Q: What does r2SCAN+U give for MnFeVSb₂(PO₄)₆ (P1) (remark: the magnetic order is undecided)?
A: The net magnetic moment μ is 0.3 μ_B/atom.

Task: estimate the r2SCAN result for the (0001) face of Zr₅Sn₃O (P6₃/mcm).
Answer: specific surface energy 1.4 J/m^2

Q: What does r2SCAN give for Co₁₂Ni₁₇ (I4̄3m)?
A: The Wulff shape elongation is 1, the degree of flatness of the equilibrium particle shape is 1, the Wulff-shape surface energy Σγ_hkl A_hkl/ΣA_hkl is 2.32 J/m^2, the nanoparticle formation energy (size 5 nm) is 0.255 eV atom⁻¹, the sphericity of the Wulff shape is 0.97 and the A({100})/A_total from the Wulff construction is 13 %.

Q: What does LDA give for the (302) surface of Sr2LaCu2ZnSi3 (Cmcm)?
A: The work function φ is 3.6 eV.

Q: What does r2SCAN give for NaLi₃Mg₄Sb₄O₁₆ (I4̄2d)?
A: The shear modulus is 61 GPa and the elastic modulus is 153 GPa.

Q: What does r2SCAN+U+rVV10 give for CaCu₂O₃ (Pmmn)?
A: The ρ is 5.09 g/cc.

Task: estimate the r2SCAN result for CdGeN2 (Pna21).
Answer: shear modulus 76 GPa and elastic modulus 196 GPa

Q: What does r2SCAN give for Ni₅Zn₃Ga₂ (R3̄m)?
A: The ρ is 8.93 g/cc, the energy relative to the most stable decomposition products is 7 meV per atom, the cohesive energy (E_coh) is 3.65 eV atom⁻¹ and the total density of states (TDOS) at EF is 0.53 per eV per atom.

Task: estimate the r2SCAN+rVV10 result for the (110) surface of rutile TiO2 (P42/mnm).
Answer: ionisation energy I at the semilocal level 7.56 eV and semilocal EA 5.34 eV
As measured, the (110) surface of TiO2 (P42/mnm) has an ionisation energy of 8.2 eV ((110) face). As measured, TiO2 (rutile, P42/mnm) has an electron affinity of 3.9 eV (approximate).

Q: What does HSE06+D3 give for Cd₃(OH)₂Br₂Cl₂ (R3̄m)?
A: The volume per atom is 19 Å^3/atom.

Task: estimate the RPBE result for the (001) face of Ni₂Sn₅ (I4/mmm).
Answer: OH adsorption energy (RPBE) 0.43 eV

Q: What does r2SCAN+rVV10 give for Ta₃Ru₈Al₃Sn₂ (P4/mmm)?
A: The formation energy per atom is -0.6 eV atom⁻¹.

Q: What does HSE06 give for Er2SiO5 (P21/c) (remark: 4f levels left out)?
A: The calculated min. direct gap is 6.73 eV and the calculated energy gap including spin-orbit interaction is 6.51 eV.

Q: What does r2SCAN+U+rVV10 give for Tl₂W₂O₇ (P1̄)?
A: The net magnetic moment μ is 0.0 μ_B/atom.

Task: estimate the r2SCAN+DMFT at 600 K with a fixed double counting result for MnFe₃SiTe₂Cl₂ (P3m1) (double counting: fixed, kelvin: 600).
Answer: smaller of the magnetic-ion shares of the valence and conduction band edge states in DMFT, taken as 0 when no gap exists or a wide band sets it 0.00 %

Q: What does r2SCAN0 give for PtSi₁₅O₃₂ (C2)?
A: The ρ is 5.08 g/cc and the energy relative to the most stable decomposition products is 205 meV per atom.

Q: What does LDA give for LiIrGa2 (Fm-3m)?
A: The volume per atom is 13 Å^3/atom.
When it is measured, the volume is 13.53 Å³/atom (diffraction).

Q: What does r2SCAN give for Ti3Mo2Tc2 (R-3m)?
A: The net magnetic moment μ is 0.0 μ_B/atom.

Task: estimate the r2SCAN+rVV10 result for LaY2S4 (R-3m).
Answer: net magnetic moment μ 0.0 μ_B/atom

Task: estimate the r2SCAN result for the (213) surface of Hf2Ni2InSb (I-42d) (no spin) (remark: may be polar).
Answer: specific surface energy 2.0 J/m^2

Q: What does r2SCAN give for Ni6GaO8 (Fm-3m)?
A: The net magnetic moment μ is 0.0 μ_B/atom.

Task: estimate the r2SCAN result for Nb₂Co₃Ge (P6₃/mmc).
Answer: maximum on-site magnetic moment 1.88 Bohr magnetons, volume magnetization μ0M 0.91 T, spin polarization ratio at the Fermi energy (absolute value) 17 % and lowest energy among non-FM spin configurations, referenced to FM 43.9 meV per magnetic atom

Task: estimate the r2SCAN result for Y11ThTa3TcO28 (P2).
Answer: maximum on-site magnetic moment 1.74 Bohr magnetons and lowest energy among non-FM spin configurations, referenced to FM -2 meV per magnetic atom

Task: estimate the HSE06 result for KSr₁₆Bi₇Sc₇IO₄₈ (P1̄).
Answer: ρ 6.15 g/cc and energy relative to the most stable decomposition products 30 meV per atom